Calculated properties

| formula | symmetry | system | experiment | method | theoretical VBM–CBM gap [eV] |
|---|---|---|---|---|---|
| As4Te3SeCl4 | P1 | - | - | rVV10 | 0.79 |
| trigonal BaHfO₉Sn₂Sr₂ | P3m1 | - | - | DD-RSH-CAM | 6.12 |
| orthorhombic Al₂As₃Ga₂Sb | Pmm2 | - | - | HSE06 | 1.20 |
| rhombohedral intermetallic AuSn₂ | R3̄m | +0.75% [112̄0]/[0001] shear strain | unstrained AuSn2 (Pbca): band gap = 0 eV (a metal, no gap) | HSE06 | 0.00 |
| trigonal ordered Sc₀.₅Al₀.₅N | P3m1 | at 2.5 gigapascals | - | evGW0@r2SCAN | 4.59 |
| 3R-AgAlO₂ | - | +4.5% [0001]/[112̄0] shear strain | unstrained AgAlO2 (3-layer polytype, R-3m): band gap = 3.2 eV (powder, diffuse reflectance) | r2SCANh | 2.62 |
| trigonal ordered Ge₀.₇₅Si₀.₂₅ | P3m1 | - | - | AM05 | 0.00 |
| cubic sodium yttrium osmium hydride NaYOsH₆ | F4̄3m | at 8 gigapascals | - | PBEsol | 2.85 |
| trigonal cesium rubidium platinum carbide CsRbPtC₂ | P3m1 | - | - | N12 | 1.31 |
| NaLiTe | F-43m | - | - | HSE06 | 3.31 |
| tetragonal ordered HgS₀.₅Te₀.₅ | I4̄2d | - | - | SCAN | 0.00 |
| kesterite Cu₂Se₄SnZn | I4̄ | (100) plane strained biaxially by +0.5% | unstrained Cu2Se4SnZn (tetragonal, I-4): band gap = 1.0 eV | PBEsol+D3(BJ) | 0.00 |